| formula | symmetry | system | theory | result | experimental value |
|---|---|---|---|---|---|
| MoCu₂B₄ | Immm, orthorhombic | +0.75% strain applied along the [010] axis | r²SCAN | unit-cell parameter a 3.041 Å; lattice constant b 3.225 Å; lattice parameter c 12.74 Å; density 7.079 g/cc; mean distance to the closest neighbouring atom 1.949 Å; shortest Cu–neighbor distance in the first coordination shell 2.152 Å | - |
| Nb₂V₃Mo | R3̄m, rhombohedral | (0001)-plane biaxial strain: -3% | r²SCAN | unit-cell parameter a 4.970 Å; lattice parameter c 12.75 Å; density 7.937 g/cc; mean distance to the closest neighbouring atom 2.643 Å; shortest Nb–neighbor distance in the first coordination shell 2.919 Å; largest Nb–ligand distance in the first coordination shell 3.181 Å | - |
| VTi2Si2C5 | P3m1 | +3% biaxial strain in the (11-20) plane | PBEsol | unit-cell parameter a 3.236 Å; lattice parameter c 13.54 Å; density 3.649 g/cc; mean distance to the closest neighbouring atom 1.944 Å; shortest V–neighbor distance in the first coordination shell 1.956 Å; largest V–ligand distance in the first coordination shell 1.992 Å | - |
| Li₂AgAsSeS₃ | Cm, monoclinic | (100)-plane biaxial strain: -2.4% | HSE06 | unit-cell parameter a 8.165 Å; lattice constant b 7.888 Å; lattice parameter c 6.477 Å; density 3.662 g/cc; mean distance to the closest neighbouring atom 2.286 Å; shortest Ag–neighbor distance in the first coordination shell 2.568 Å | - |
| Pt₃S₄ | R3̄m, rhombohedral | at a pressure of 1 GPa | r²SCAN | unit-cell parameter a 3.583 Å; lattice parameter c 34.12 Å; density 9.369 g/cc; mean distance to the closest neighbouring atom 2.347 Å; avg. NN distance at the S site (3 neighbors) 2.353 Å | - |
| VPd₃ | P6₃/mmc, hexagonal | (0001)-plane biaxial strain: -0.75% | PBEsol | unit-cell parameter a 5.384 Å; lattice parameter c 4.442 Å; density 11.03 g/cc; mean distance to the closest neighbouring atom 2.664 Å; shortest Pd–neighbor distance in the first coordination shell 2.655 Å; largest Pd–ligand distance in the first coordination shell 2.729 Å | - |
| VGaF3 | Pm-3m | - | HSE06 | unit-cell parameter a 4.146 Å; density 4.141 g/cc; mean distance to the closest neighbouring atom 2.245 Å; shortest F–neighbor distance in the first coordination shell 2.073 Å; largest F–ligand distance in the first coordination shell 2.073 Å | - |
| high-pressure clinoenstatite (MgSiO₃) | C2/c, monoclinic | - | r²SCAN | unit-cell parameter a 9.375 Å; lattice constant b 8.799 Å; lattice parameter c 4.987 Å; density 3.318 g/cc; mean distance to the closest neighbouring atom 1.699 Å; conventional unit cell angle β 102.3 degrees | MgSiO3 (orthorhombic): density 3.198 g/cm³ (single crystal, 298 K, X-ray density) |
| MoWSb3 | Cm | at 2 GPa | r²SCAN | unit-cell parameter a 14.53 Å; lattice constant b 3.390 Å; lattice parameter c 10.44 Å; density 10.22 g/cc; mean distance to the closest neighbouring atom 2.714 Å; shortest W–neighbor distance in the first coordination shell 2.688 Å | - |
| Cu₆TaVTe₈ | P4̄m2, tetragonal | - | HSE06 | unit-cell parameter a 8.474 Å; lattice parameter c 5.990 Å; density 6.308 g/cc; mean distance to the closest neighbouring atom 2.576 Å; shortest Ta–neighbor distance in the first coordination shell 2.639 Å; largest Ta–ligand distance in the first coordination shell 2.995 Å | - |
| KAu2P | I-42d | -0.75% biaxial strain in the (001) plane | r²SCAN | unit-cell parameter a 5.750 Å; lattice parameter c 14.65 Å; density 6.364 g/cc; mean distance to the closest neighbouring atom 2.641 Å; shortest K–neighbor distance in the first coordination shell 3.559 Å; largest K–ligand distance in the first coordination shell 4.066 Å | - |
| K₄Na₂SbBi | P6̄m2, hexagonal | -3.6% strain applied along the [11̄00] axis | HSE06 | unit-cell parameter a 5.536 Å; lattice parameter c 11.22 Å; density 2.909 g/cc; mean distance to the closest neighbouring atom 3.401 Å; shortest Na–neighbor distance in the first coordination shell 3.151 Å; largest Na–ligand distance in the first coordination shell 3.274 Å | - |
| MnIrPt₆ | I4/mmm, tetragonal | (001)-plane biaxial strain: +1.2% | r²SCAN | unit-cell parameter a 5.607 Å; lattice parameter c 7.708 Å; density 19.43 g/cc; mean distance to the closest neighbouring atom 2.764 Å; shortest Pt–neighbor distance in the first coordination shell 2.764 Å; largest Pt–ligand distance in the first coordination shell 2.803 Å | - |
| MgScAl6 | P4/mmm | - | r²SCAN | unit-cell parameter a 5.793 Å; density 2.793 g/cc; mean distance to the closest neighbouring atom 2.889 Å | - |
| ScO₂ | C2/m, monoclinic | - | HSE06 | unit-cell parameter a 6.552 Å; lattice constant b 3.364 Å; lattice parameter c 5.742 Å; density 4.060 g/cc; mean distance to the closest neighbouring atom 1.882 Å; conventional unit cell angle β 95.73 degrees | - |
| FePtNi₄ | Cmmm, orthorhombic | - | r²SCAN | unit-cell parameter a 3.619 Å; lattice constant b 10.67 Å; lattice parameter c 3.633 Å; density 11.50 g/cc; mean distance to the closest neighbouring atom 2.501 Å; shortest Ni–neighbor distance in the first coordination shell 2.460 Å | - |
| MoPt2-type VNi₂ | - | - | PBEsol | unit-cell parameter a 2.497 Å; lattice constant b 3.518 Å; lattice parameter c 7.505 Å; density 8.478 g/cc; mean distance to the closest neighbouring atom 2.487 Å | a = 2.559, b = 3.549, c = 7.641 Å (diffraction, on the paper's own axes) |
| Ga₂TeSe | P6₃mc, hexagonal | (0001)-plane biaxial strain: +1.6% | r²SCAN+D3(BJ) | unit-cell parameter a 3.980 Å; lattice parameter c 16.36 Å; density 5.119 g/cc; mean distance to the closest neighbouring atom 2.506 Å; shortest Te–neighbor distance in the first coordination shell 2.635 Å; largest Te–ligand distance in the first coordination shell 2.635 Å | - |
| Gd₂MoO₆ | I4̄2m, tetragonal | at a pressure of 16 GPa | PBEsol | unit-cell parameter a 3.930 Å; lattice parameter c 15.28 Å; density 7.128 g/cc; mean distance to the closest neighbouring atom 1.957 Å; shortest Mo–neighbor distance in the first coordination shell 1.748 Å; largest Mo–ligand distance in the first coordination shell 1.748 Å | - |
| PdAuAgIn | F4̄3m, cubic | - | r²SCAN | unit-cell parameter a 6.541 Å; density 12.48 g/cc; mean distance to the closest neighbouring atom 2.833 Å | - |
| Hf₂TiWNi₂Si₆ | Cm, monoclinic | - | r²SCAN | unit-cell parameter a 7.373 Å; lattice constant b 7.247 Å; lattice parameter c 6.886 Å; density 8.191 g/cc; mean distance to the closest neighbouring atom 2.490 Å; conventional unit cell angle β 105.5 degrees | - |
| Ru₂CoNi₂Al₃ | R3m, rhombohedral | +1% strain applied along the [11̄00] axis | PBEsol | unit-cell parameter a 4.120 Å; lattice parameter c 20.11 Å; density 7.799 g/cc; mean distance to the closest neighbouring atom 2.489 Å; shortest Ru–neighbor distance in the first coordination shell 2.458 Å; largest Ru–ligand distance in the first coordination shell 2.923 Å | - |
| La₅Cd₂Sn | I4/mcm, tetragonal | (001)-plane biaxial strain: -3.6% | r²SCAN | unit-cell parameter a 8.502 Å; lattice parameter c 14.21 Å; density 6.711 g/cc; mean distance to the closest neighbouring atom 3.277 Å; largest La–ligand distance in the first coordination shell 3.554 Å; ε⊥ (normal to the (001) plane) 6.608 % | - |
| Pd₇Ni₂Sn₂Sb | P3̄m1, trigonal | at a pressure of 12 GPa | r²SCAN | unit-cell parameter a 4.348 Å; lattice parameter c 10.69 Å; density 11.59 g/cc; mean distance to the closest neighbouring atom 2.632 Å; shortest Sn–neighbor distance in the first coordination shell 2.645 Å; largest Sn–ligand distance in the first coordination shell 3.125 Å | - |